Q: What does DFT (r2SCAN) give for a neutral Au-site vacancy in orthorhombic AuBr₃Cs₄ (space group Cmmm) (32-atom supercell)?
A: The computed widest gap near the Fermi level is 3.122 eV and the computed gap between filled and empty levels is 0.572 eV.

Task: estimate the DFT-PBEsol result for an Ag-for-Nb substitution in hexagonal Nb₃S₄ (space group P6₃/m) (on 1 of 12 sublattice sites).
Answer: density of states within about 0.4 eV of the Fermi level 0.412 states/eV per atom

Q: What does AK13 give for monoclinic BaO₆V₂ (space group C2/m)?
A: The computed widest gap near the Fermi level is 3.164 eV and the computed gap between filled and empty levels is 3.164 eV.

Q: What does hybrid DFT (HSE06) give for the (100) surface of V5Pd7 (space group C2/m) (12.2 Å film) (remark: doubtful: it includes the strain energy of another functional's geometry)?
A: The surface energy is 2.1 J/m2.

Task: estimate the vdW-DF2 result for a neutral Pd-site vacancy (site 1 of 3) in tetragonal Ba₂MgPd₄Sb₃ (space group P4̄m2) (40-atom supercell).
Answer: density of states within about 0.4 eV of the Fermi level 0.489 states/eV per atom

Q: What does vdW-DF3-opt1 give for the (010) facet of monoclinic Te₂Zr (space group C2/m) (3.9 Å slab)?
A: The electron affinity is 4.7 eV.

Measurements on undoped Nb2O5 (phase not stated) find a band gap of 3.41 eV.
Q: What does r2SCANh give for Al substituting for Nb in Nb2O5 (space group P-1) (1 in 8) (remark: doubtful)?
A: The computed widest gap near the Fermi level is 1.221 eV.

Task: estimate the MS-B86bl result for a Ca-for-In substitution in InTe-II (on 1 of 16 sublattice sites).
Answer: density of states within about 0.4 eV of the Fermi level 0.430 states/eV per atom

Q: What does DFT-PBEsol give for monoclinic NiPtTe₁₀ (space group C2/m)?
A: The density of states within about 0.4 eV of the Fermi level is 0.435 states/eV per atom, the shear modulus (Hill average) is 22.57 GPa, the Young's modulus (Hill average) is 57.66 GPa, the highest zone-centre vibration of the computed cell is 223.3 cm⁻¹, the energy of mixing from PtTe5 and NiTe5 in the P2/m structure is 2.651 meV/atom and the Poisson's ratio (Hill average) is 0.277.

Q: What does HSEsol give for tetragonal ordered LaZr₀.₅Ti₀.₅Si (space group P4̄m2)?
A: The computed band gap is 0.0 eV.

Task: estimate the DFT (r2SCAN) result for a substitutional Pb dopant in hexagonal close-packed Al (on 1 of 48 sublattice sites).
Answer: density of states within about 0.4 eV of the Fermi level 0.411 states/eV per atom

Task: estimate the hybrid DFT (HSE06) result for the (101) facet of tetragonal CuOPTh (space group P4/nmm) (10.5 Å slab).
Answer: work function 4.1 eV

Task: estimate the hybrid DFT (HSE06) result for a neutral Zr antisite on the Sr site in cubic AlO₆Sr₂Zr (space group Fm3̄m) (vs. pure elements, 30 atoms/cell) (remark: doubtful: it includes the strain energy of another functional's geometry).
Answer: formation energy -5.5 eV

Task: estimate the DFT-PBEsol result for a Li-for-Zn substitution (site 1 of 4) in monoclinic ordered Cd₀.₃₇₅Hg₀.₁₂₅Zn₀.₅S (space group Pm) (on 1 of 8 sublattice sites).
Answer: substitution energy 0.3 eV

Measurements on ScS (Fm-3m) find a volume of 17.23 Å³/atom (diffraction).
Q: What does PET-OMat-S (machine-learned potential) give for rock-salt ScS (space group Fm-3m)?
A: The volume is 18 Å³/atom.

Q: What does DFT-PBEsol give for Sr3Ca3Zn4Ga2 (space group P3m1)?
A: The volume is 26 Å³/atom.

Task: estimate the r2SCAN+D3(BJ)-ATM+SOC result for the (100) facet of orthorhombic Sc₃Se₂Si (space group Immm) (7.6 Å slab) (remark: doubtful: it includes the strain energy of another functional's geometry).
Answer: surface energy 1.4 J/m2

Q: What does DFT (LDA) give for Mn substituting for In (site 2 of 2) in γ-InSe (space group R3m) (1 in 14) (remark: doubtful: the moment doesn't fit the electron count, so bands are partly filled on this k-mesh)?
A: The net spin moment of the cell is 4.25 μB and the largest spin moment on one atom is 3.855 μB.

Task: estimate the hybrid DFT (HSE06) result for the (110) surface of NbNiSn (space group F-43m) (12.6 Å film).
Answer: density of states within about 0.2 eV of the Fermi level 0.387 states/eV per atom

Task: estimate the DFT-PBEsol result for Sb substituting for N (site 3 of 3) in In3Ga2N5 (space group Imm2) (1 in 15).
Answer: substitution energy 3.4 eV

Q: What does rev-vdW-DF2 give for a neutral S-site vacancy (site 4 of 6) in triclinic S₆Ta₃Te₂W (space group P1) (vs. pure elements, 24 atoms/cell) (remark: doubtful: it includes the strain energy of another functional's geometry)?
A: The formation energy is 3.4 eV.

Task: estimate the HISS result for the (100) facet of monoclinic BaCoCuF₆ (space group C2) (8.4 Å slab).
Answer: ionization energy 8.1 eV

Task: estimate the DFT-PBEsol result for the (110) facet of tetragonal ordered CoGa₀.₇₅Al₀.₂₅ (space group P4/mmm) (4.0 Å slab).
Answer: surface energy 2.0 J/m2

Q: What does r2SCAN+D3(BJ)-ATM give for the (112̄0) facet of karelianite (O₃V₂) (9.5 Å slab) (remark: doubtful: it includes the strain energy of another functional's geometry)?
A: The surface energy is 1.7 J/m2.

Q: What does DFT (r2SCAN) give for a (100) film of Ti7Nb3 (about 13 Å thick (on the ordered crystal's own axes))?
A: The density of states within about 0.2 eV of the Fermi level is 1.447 states/eV per atom.

Task: estimate the hybrid DFT (HSE06) result for orthorhombic ordered In₀.₅Ga₀.₅As (space group Cmmm).
Answer: volume 27 Å³/atom

Q: What does r2SCAN+SOC give for the (110) facet of cubic BaPtSr (space group F4̄3m) (10.5 Å slab)?
A: The electron affinity is 2.3 eV.

Task: estimate the DD-r2SCANH result for P substituting for Se (4-fold site) in CaY2Se4 (space group Imma) (1 in 32).
Answer: computed widest gap near the Fermi level 1.930 eV, computed gap between filled and empty levels 1.930 eV, net spin moment of the cell 1 μB and largest spin moment on one atom 0.327 μB

Q: What does DFT-PBEsol give for a sheet of Sb4Se3Te3 (remark: doubtful)?
A: The electron affinity is 4.6 eV.

Task: estimate the DFT-PBEsol result for tetragonal HfMo₄Ta₅ (space group P4/mmm).
Answer: volume 17 Å³/atom

Q: What does DFT (r2SCAN) give for La2IrPd (space group P21/m)?
A: The computed band gap is 0.0 eV.

Q: What does DFT-PBEsol give for a neutral Cu antisite on the Ti site in tetragonal CuMgPt₂Ti₂Zn₂ (space group P4̄m2) (vs. pure elements, 32 atoms/cell)?
A: The formation energy is 1.2 eV.